Computed values

Compound & Symmetry & System & Method & Mean atomic volume [Å³ per atom] & experiment \\
\hline
C4H6N2O4 & P-1 & at 3 GPa & rVV10 & 7.9 & C4H6N2O4 (P-1) at ambient pressure: volume = 9.08 Å³/atom (150 K, diffraction) \\
GeBi2S2Te2 & Pmm2 & at 0.5 GPa & B3LYP & 33.2 & - \\
Ti3FeO6 & Cmc21 & - & r2SCAN & 9.7 & - \\
Ca$_{2}$MgTl$_{4}$Al$_{2}$ & #2 & P-1 order with 67% unlike pairs & PBEsol & 24.7 & - \\
titanium tritelluride & #123 & +2% biaxial strain in the (110) plane & r2SCAN & 29.9 & - \\
Cu$_{3}$BiO$_{4}$ & #121 & - & PBEsol & 11.5 & - \\
Cr$_{2}$S$_{3}$Se & #156 & +0.5% biaxial strain in the (0001) plane & rev-vdW-DF2 & 16.9 & - \\
CsScH2P2O8 & P21/c & - & r2SCAN & 12.9 & volume = 12.88 Å³/atom (295 K, diffraction) \\